Formula; Symmetry; System; Method; Remark; Result; lab value
beta′-AgMg; -; (001)-plane biaxial strain: +4.5%; DFT (PBEsol); "doubtful: the k-mesh, or the interpolation on it, may be too coarse; without LO-TO splitting"; highest zone-center phonon frequency 194 cm⁻¹; -
Nb2WCN2; P3m1; -; PET-MAD-S 1.6 (machine-learned potential); -; bulk modulus 279 GPa; -
CoGe; Pm-3m; -; MACE-MPA-0 (machine-learned potential); -; "longitudinal speed of sound in a polycrystal 4.946 km/s; transverse speed of sound in a polycrystal 1.834 km/s; elastic Debye temperature 271.2 K"; CoGe (P213): Debye temperature = 403 K (calorimetric, T^3 term of the low-temperature heat capacity)
Al2CoRu; P4/mmm; -; DFT (PBEsol); -; elastic Debye temperature 577.9 K; -
Ag3Br4Rb; Pm-3m; -; PET-OMAD-S (machine-learned potential); -; "shear modulus (Hill average) 9.60 GPa; Young's modulus (Hill average) 26.35 GPa; highest zone-centre vibration of the computed cell 209.8 cm⁻¹; Poisson's ratio (Hill average) 0.373; longitudinal speed of sound in a polycrystal 2.889 km/s; transverse speed of sound in a polycrystal 1.302 km/s"; -
Mg2O3Zn; I4/mmm; (001)-plane biaxial strain: +1.5%; DFT (PBE); -; mean electron effective mass 0.29 electron masses; -
AsB2N; P-4m2; -; DFT (r2SCAN); -; formation energy 0.02 eV per atom; -
Mg2Si; Fm-3m; +1.5% uniaxial strain along [001]; DFT (PBEsol); -; bulk modulus 54 GPa; unstrained Mg2Si (Fm-3m): bulk modulus = 55 GPa